* chalcopyrite AgGaSe2 (I-42d): hybrid DFT (HSE06) theoretical direct gap Eg^dir 1.44 eV [measured: band gap 1.83 eV (chalcopyrite, 300 K)]
* AgSn3Te4 (Pm-3m): r2SCAN+rVV10 bulk modulus 51 GPa
* Na3Cu(CO3)(PO4) (P2_1/m): harmonic phonons (r2SCAN+U, with PBEsol+U's Born charges) lowest optical phonon frequency at Γ from r2SCAN+U (negative if imaginary) 73 1/cm, ω_max(Γ) (r2SCAN+U, no LO-TO splitting) 1539 1/cm, lowest vibrational frequency among modes that double the unit cell (r2SCAN with Hubbard U, negative for an unstable mode) 7 1/cm, wavenumber of the largest imaginary mode at the r²SCAN+U level (written as negative, 0 if absent) 0 1/cm, maximum phonon frequency ω_max calculated with r²SCAN+U 1582 1/cm, centroid of the r2SCAN+U phonon DOS 454 1/cm
* Fe3Co4Ga (P4/mmm): DFT (r2SCAN) crystal density 8.56 g/cm^3, E_hull (compound itself excluded from the hull) 1 meV atom⁻¹, E_coh 4.71 eV/atom, DOS at the Fermi level 0.17 per eV per atom
* YInO3 (Pnma): the RPA on formation and cohesion (on r2SCAN's orbitals) E_coh (RPA) 5.67 eV/atom
* β-AgGaO2: r2SCAN+rVV10 volume per atom 13.4 A^3/atom [measured: volume 13.59 Å³/atom (293 K, diffraction)]
* rhombohedral Bi2Te3 (R-3m): hybrid DFT (HSE06) theoretical bandgap energy 0.86 eV [measured: band gap 0.15 eV (300 K)]
* Fe5Ge2 (R-3m): DFT (r2SCAN) magnetic moment 1.80 μB/atom
* cubic ye'elimite (Ca4Al6O12(SO4)): hybrid DFT (HSE06) theoretical bandgap energy 6.47 eV
* Ni4Ta2O9 (P-3c1): PBEsol+DMFT at 600 K, paramagnetic DMFT local moment μ_loc (instantaneous) 1.911 μB, long-lived local magnetic moment (DMFT) 1.87 μB, paramagnetic DMFT band gap 3.8 eV
* Ca6ZrSe8 (Fm-3m), element: Se: DFT (r2SCAN) average Se 3d5/2 screening shift 0.99 eV
* Mg2CdSe3 (Cc): the RPA on the volume (on r2SCAN's orbitals) equilibrium volume V0 within the random phase approximation (RPA) 26.88 A^3/atom
* Te2SeO7(010) surface (Pmn2_1): DFT (r2SCAN) γ_surf 0.22 J m⁻²
* MnUO4 (Imma): r2SCAN+U magnetic moment 0.83 μB/atom
* Mg4O3(OH)2 (P-3m1): r2SCAN+rVV10 bulk modulus 104 GPa
* Ga4SnSb2Se (I-42m): AMSET (on r2SCAN's bands) μe in the photovoltaic cell 11053.6 cm²/(V s), hole mobility in the cell 341.7 cm²/(V s)